PET-OMAD-S (machine-learned potential) gives monoclinic Sc$_3$Zn$_4$Al$_2$ (C2/m, #12) a shear modulus (Hill average) of 58.08 GPa, a Young's modulus (Hill average) of 140.4 GPa, a Poisson's ratio (Hill average) of 0.209, a longitudinal speed of sound in a polycrystal of 5.711 km/s, a transverse speed of sound in a polycrystal of 3.463 km/s and an elastic Debye temperature of 441.7 K. HSE06 hybrid DFT predicts that the orthorhombic ZrRh$_8$Sb$_2$(001) surface (Immm, #71) (18.2 Å film) has a work function of 4.9 eV. MS-PBEl gives the (11-20) surface of LaRhCuZn (R3m) (6.4 Å film) a density of states within about 0.2 eV of the Fermi level of 0.497 states/eV per atom. r2SCAN meta-GGA predicts that tetragonal Y$_2$Sb (P4/nmm, #129) has a lattice constant a of 4.482 Å, a lattice constant c of 8.451 Å, a density of 5.859 g/cm³, a mean distance to the nearest neighbour of 3.136 Å and a shortest distance between two atoms of 3.120 Å. HSE06 hybrid DFT gives Cu-site Zn in tetragonal CuHfP$_2$ (P4/nmm, #129) (1 in 8) a density of states within about 0.4 eV of the Fermi level of 0.244 states/eV per atom. EAM (force field) gives the tetragonal Ta$_3$W$_4$(101) surface (I4/mmm, #139) (9.5 Å film) a surface energy of 2.7 J/m². SG4 gives Sc2Cu2Bi (P4/mbm) a density of states within about 0.4 eV of the Fermi level of 0.582 states/eV per atom. HSE06 hybrid DFT gives the orthorhombic YTaN$_2$(010) surface (Pnma, #62) (6.4 Å film) a theoretical band gap of 0.0 eV. r2SCAN meta-GGA gives the hexagonal Pd$_2$AgZn$_6$(10$\bar{1}$0) surface (P$\bar{6}$2m, #189) (6.4 Å film) a work function of 4.6 eV. HSE06 hybrid DFT predicts that the tetragonal W$_2$IrRh(110) surface (P4/mmm, #123) (3.9 Å film) has a work function of 4.6 eV. r2SCAN meta-GGA predicts that a neutral Br-on-Au antisite in tetragonal K$_2$AuBr$_4$ (P4/mmm, #123) (28-atom cell) has a density of states within about 0.4 eV of the Fermi level of 0.321 states/eV per atom. HSE06 hybrid DFT predicts that the tetragonal Y$_4$AgIn(110) surface (P4/mmm, #123) (5.0 Å film) has a density of states within about 0.2 eV of the Fermi level of 1.071 states/eV per atom. r2SCAN meta-GGA gives the double perovskite Sr$_2$InNbO$_6$(010) surface (P2$_1$/c, #14) (11.5 Å film) an electron affinity of 2.9 eV. r2SCAN meta-GGA gives a neutral native Si interstitial in hexagonal Mg$_3$Y$_3$PtSi$_2$ (P$\bar{6}$2m, #189) (27-atom cell, from the pure elements) a formation energy of 2.2 eV. HSE06 hybrid DFT gives In4P3As (Pmm2) a theoretical widest gap near the Fermi level of 1.062 eV and a theoretical gap between filled and empty levels of 1.062 eV. HSE06 hybrid DFT predicts that Ga substituting for Sb in chalcostibite CuSbS2 (Pnma) (1 in 8) (remark: doubtful: it includes the strain energy of another functional's geometry) has a substitution energy of -0.7 eV. r2SCAN meta-GGA predicts that orthorhombic UNi$_2$As$_2$ (Cmme, #67) has a density of states within about 0.4 eV of the Fermi level of 0.804 states/eV per atom, a spin polarisation near the Fermi level of 44.64 % and a largest spin moment on one atom of 2.232 μB. PBEsol+U gives Cr substituting for Cu in delafossite LaCuO2 (R-3m) (1 in 8) a theoretical widest gap near the Fermi level of 1.497 eV and a theoretical gap between filled and empty levels of 1.497 eV. vdW-DF-cx predicts that a sheet of HfTiV2Se8 (C2/m) (1 layer) has a density of states within about 0.2 eV of the Fermi level of 0.481 states/eV per atom, a spin polarisation near the Fermi level of 79.38 % and a largest spin moment on one atom of 1.285 μB. HSE12s gives the tetragonal Sc$_5$SiS$_4$(110) surface (I4/m, #87) (5.8 Å film) a theoretical band gap of 0.0 eV. HSE06 hybrid DFT predicts that Cd substituting for Sr in Sr2SnO4 (P42/ncm) (1 in 8) has a theoretical widest gap near the Fermi level of 3.934 eV and a theoretical gap between filled and empty levels of 3.934 eV. Measurements on undoped Sr2SnO4 (Cmce) find an optical gap of 4.6 eV (roughly, at an unstated temperature, by optical absorption). HSE06 hybrid DFT predicts that the cubic RuCoCuAl(110) surface (F$\bar{4}$3m, #216) (6.1 Å film) has a theoretical band gap of 0.0 eV. r2SCAN meta-GGA predicts that monoclinic IrIn (C2/m, #12) has a volume of 18 Å³ per atom. r2SCAN meta-GGA gives a neutral Mn-on-Ga antisite in TaMnGa2 (P4/mmm) (32-atom cell, from the pure elements) a formation energy of 0.4 eV.